Calculated properties

HISS run on Lu2SiSe (space group R-3m) finished: calculated electronic band gap = 0.00 eV
HLE17 run on C4H6Cl10Si4 (space group P-1) finished: calculated electronic band gap = 6.20 eV
hybrid DFT (HSE06) run on Sn4SbAs2 (space group C2) finished: calculated electronic band gap = 0.00 eV
HSE12 run on NbSe2Cl2, two-dimensional structure, uniaxially strained in-plane by +2%, normal to a shortest lattice vector finished: calculated electronic band gap = 2.40 eV
hybrid DFT (HSE06) run on marcasite FeTe2 (space group Pnnm) finished: calculated electronic band gap = 1.10 eV [experiment: band gap = 0.35 eV (electrical transport)]
DFT (r2SCAN) run on orthorhombic tridymite (SiO2) (space group C2221), ε_biax = +0.8% in the (010) plane finished: calculated electronic band gap = 6.29 eV [experiment: unstrained SiO2 (phase not stated): band gap = 9.0 eV (300 K)]
mBEEF run on BiInNa2I6 (space group R3), ε_biax = -0.5% in the (0001) plane finished: calculated electronic band gap = 1.91 eV
DFT (PBEsol) run on MoCu4 (space group I4/m) finished: calculated electronic band gap = 0.00 eV